{"formula": "AgLaOTe", "sg": "P4/nmm", "case": "start: r²SCAN", "xc": "GW (G₀W₀@r2SCAN)", "calculated bandgap [eV]": 2.61}
{"formula": "LiAsSe2", "sg": "Cc", "xc": "r2SCAN+rVV10", "calculated Kane energy at the minimum direct band gap [eV]": 1.20, "calculated offset of the absorption edge above E_g [eV]": 0.15}
{"formula": "YTeBr", "sg": "Pmmn", "xc": "r²SCAN", "optical dielectric constant": 5.38}
{"formula": "Mg4Ti4C3O5", "sg": "R-3m", "xc": "r²SCAN", "E_f [eV per atom]": -2.21}
{"formula": "AlTaO4", "sg": "Pbcn", "xc": "r²SCAN", "total magnetic moment per atom [μB per atom]": 0.00}
{"formula": "LuGaGeO5", "sg": "Pbam", "xc": "r2SCAN, averaged at 300 K", "⟨m_h*⟩ [mₑ]": 3.84}
{"formula": "Th2MoC2", "sg": "C2/m", "xc": "r²SCAN", "E_f [eV per atom]": -0.28}
{"formula": "La2Zr2O7", "sg": "Fd-3m", "xc": "r²SCAN", "average volume per atom [Å^3/atom]": 14.4, "experiment": "volume 14.35 Å³/atom (diffraction)"}
{"formula": "KHfSeS", "sg": "P21/m", "xc": "r2SCAN+rVV10", "E_f [eV per atom]": -1.60}
{"formula": "Na3HTe", "sg": "P63/mmc", "xc": "the Bethe-Salpeter equation (on r2SCAN's bands)", "BSE binding energy of the lowest singlet exciton [eV]": 0.369, "energy separation from S_1 to the first bright excitonic state [meV]": 0.000, "total oscillator strength per unit volume of the lowest-energy bright exciton [per nm³]": 4.09, "oscillator strength of the first bright exciton along its strongest polarization direction [per nm³]": 12.3, "energy of the lowest singlet exciton relative to the lowest triplet [meV]": 183.0}
{"formula": "InBO2", "sg": "P63/m", "xc": "r2SCAN with independent particles and HSE06's gap", "independent-particle electronic dielectric constant": 3.82, "difference in optical absorption threshold between polarizations [eV]": 0.03, "theoretical maximum solar cell efficiency for a film 500 nm thick [%]": 12.1, "optical absorption coefficient α at 589 nm [per μm]": 0.00}
{"formula": "MnGeP2 (manganese germanium phosphide)", "sg": "I-42d", "xc": "r2SCAN+rVV10, averaged at 300 K", "⟨m_h*⟩ [mₑ]": 1.23}
{"formula": "NaAlS2", "sg": "I-42d", "xc": "r2SCAN+rVV10", "average volume per atom [Å^3/atom]": 22.1}
{"formula": "Na4Li3Mo3O12Cl", "sg": "P-43n", "xc": "r²SCAN", "ε(0)": 4.5}
{"formula": "LuPO4", "sg": "Cmcm", "xc": "r²SCAN", "average volume per atom [Å^3/atom]": 11.6, "experiment": "LuPO4 (I41/amd): volume 11.45 Å³/atom (diffraction)"}
{"formula": "K4MgSb2", "sg": "R-3m", "xc": "r2SCAN+rVV10", "average volume per atom [Å^3/atom]": 44.8}
{"formula": "AcNiSn", "sg": "I41md", "xc": "r²SCAN", "total magnetic moment per atom [μB per atom]": 0.00}
{"formula": "CaAc2HfS6", "sg": "P21/c", "case": "gap: HSE06, wavelength: 589, thickness: 500", "xc": "an independent-particle absorption spectrum with spin-orbit coupling (r2SCAN, with HSE06's shift)", "calculated absorption onset offset E_onset − E_g including SOC [eV]": 0.18, "index of refraction at λ = 589 nm with spin–orbit interaction": 2.57, "Δn (589 nm, with SOC)": 0.055}
{"formula": "W2O2BrCl3", "sg": "Cm", "xc": "r2SCAN+rVV10, for the best-conducting or the mean polarisation", "photon energy at which the imaginary part of the interband dielectric function reaches 1 (highest-conductivity polarization or polarization average) [eV]": 3.21, "first plasmon energy E_p (best-conducting or mean polarisation) [eV]": 2.62}
{"formula": "Na2MgP", "sg": "P4/nmm", "xc": "r2SCAN+rVV10", "density [g cm⁻³]": 1.68, "energy relative to the most stable decomposition products [meV/atom]": 47, "cohesive energy [eV per atom]": 2.43, "Fermi-level density of states [per eV per atom]": 0.12}
{"formula": "VTcO6", "sg": "P1", "xc": "r2SCAN, of the electrons alone, at long wavelengths", "optical index n": 2.686, "linear birefringence": 1.124}
{"formula": "MgB2C2", "sg": "Pbcn", "xc": "Slack's formula on r2SCAN's elastic constants", "lattice thermal conductivity estimated with the Slack equation at 300 K [W m⁻¹ K⁻¹]": 17.3}
{"formula": "Ra2Pt", "sg": "R-3m", "case": "wavelength: 633, thickness: 10", "xc": "r²SCAN", "chroma in the L*a*b* color space": 10, "solar absorptance α_s (flat surface) [%]": 56, "visible light transmittance of a film 10 nm thick [%]": 57, "spectral bandwidth of optical hyperbolicity [eV]": 0.00, "polarization-dependent reflectance difference (633 nm) [points]": 0}
{"formula": "Sm3SbO7", "sg": "Amm2", "xc": "r2SCAN, harmonic", "lowest Γ-point optical phonon frequency (r2SCAN, negative if imaginary) [cm⁻¹]": 64, "maximum Γ-point phonon frequency ω_max (r²SCAN, no non-analytic term correction) [cm⁻¹]": 789, "ω_min at cell-doubling q-points (r2SCAN, negative if imaginary) [cm⁻¹]": 29, "largest imaginary phonon frequency (r2SCAN, given as negative, 0 if none) [cm⁻¹]": 0, "highest phonon frequency calculated with r2SCAN [cm⁻¹]": 789, "phonon DOS centroid (r2SCAN) [cm⁻¹]": 326}
{"formula": "ZrOSe", "sg": "Pnma", "xc": "r2SCAN+rVV10", "density [g cm⁻³]": 5.64, "cohesive energy [eV per atom]": 6.49}
{"formula": "Sr3ReN4", "sg": "Fmm2", "xc": "r²SCAN", "average volume per atom [Å^3/atom]": 17.1}
{"formula": "Rb4ZnO3", "sg": "P63/mmc", "xc": "r²SCAN", "E_f [eV per atom]": -1.17}
{"formula": "RhSbTe", "sg": "Pca21", "xc": "r²SCAN", "E_f [eV per atom]": -0.56}
{"formula": "SrCaZr2O6", "sg": "Pmn21", "xc": "r²SCAN", "optical dielectric constant": 4.26, "frequency of the lowest Γ-point optical mode [cm⁻¹]": 100, "ω_max(Γ) with LO–TO splitting [cm⁻¹]": 779, "average polar-mode frequency ⟨ω⟩ [cm⁻¹]": 164}
{"formula": "Zr2HgN", "sg": "P63/mmc", "xc": "r²SCAN", "E_f [eV per atom]": -1.15}
{"formula": "ordered Mg0.75Cd0.25", "sg": "I4/mmm", "xc": "r²SCAN", "E_f [eV per atom]": -0.04, "experiment": "Mg3Cd (DO19, P63/mmc): formation enthalpy -22.6 kJ/mol"}
{"formula": "K2MgBr4", "sg": "I4/mmm", "xc": "r2SCAN+rVV10", "remark": "without LO-TO splitting", "maximum zone-center phonon frequency (no LO-TO splitting) [cm⁻¹]": 246}